First-principles data

When SnSi5 (C222) is calculated with DFT-PBEsol, the volume is 22.1 Å³ per atom.

We ran DFT-r2SCAN on InAlGa6As7Sb (Cm, monoclinic) (-1% [001] uniaxial strain) and found that its volume is 24.0 Å³ per atom.

When CsGaSe2 (cesium gallium selenide) (Immm, orthorhombic) (P = 8 GPa) is calculated with DFT-r2SCAN, the volume is 26.4 Å³ per atom.

When Ba3Mg3In2Ga (P-62m) (+2% biaxial strain in the (11-20) plane) is calculated with HSE03, the volume is 33.7 Å³ per atom.

We ran Stillinger-Weber (force field) on HgZn7Se7Te (P3m1, trigonal) and found that its volume is 24.2 Å³ per atom.

When Cu4Sn (R-3m) is calculated with PET-OMat-S (machine-learned potential), the volume is 15.0 Å³ per atom.

We ran optPBE-vdW on Hf2ZrTaS8 (hafnium zirconium tantalum sulfide) (P3m1, trigonal) (P = 8 GPa) and found that its volume is 19.3 Å³ per atom.

Measurements on Mo3Se4 (R-3) find a volume of 21.06 Å³/atom (diffraction). We ran MACE-MPA-0 (machine-learned potential) on Chevrel-phase Mo3Se4 and found that its volume is 22.4 Å³ per atom.

As measured, unstrained MoB2 (P6/mmm) has a volume of 8.14 Å³/atom (diffraction). We ran PET-OMAD-S (machine-learned potential) on alpha-MoB2 (P6/mmm, hexagonal) (+0.5% [1-100] uniaxial strain) and found that its volume is 8.6 Å³ per atom.

When the Mn-Co-In compound MnCo2In (Fm-3m, cubic) is calculated with HSE12 (remark: doubtful), the volume is 15.8 Å³ per atom.

We ran r²SCAN+rVV10 on FeGe2F6 (P-1, triclinic) and found that its volume is 14.8 Å³ per atom.

We ran DFT-r2SCAN on Al2CoIr2FeZr2 (P-4m2, tetragonal) (+1.5% [001] uniaxial strain) (remark: doubtful) and found that its volume is 15.0 Å³ per atom.

When C16H10ZnN4O2 (P-1, triclinic) (-2.4% [100] uniaxial strain) is calculated with rVV10, the volume is 9.8 Å³ per atom.

When Ta4Te5S3 (Cm) is calculated with r²SCAN+rVV10, the volume is 24.7 Å³ per atom.

When Ta2Mo4C3 (tantalum molybdenum carbide) (C2/m, monoclinic) (under biaxial strain of -0.8% in the (001) plane) is calculated with MACE-MPA-0 (machine-learned potential), the volume is 12.8 Å³ per atom.

In experiments on unstrained SiO2 (C2221), the volume is 15.08 Å³/atom (diffraction). When orthorhombic tridymite (SiO2) (C222_1, orthorhombic) (under biaxial strain of +2.4% in the (010) plane) is calculated with DFT-PBEsol, the volume is 15.9 Å³ per atom.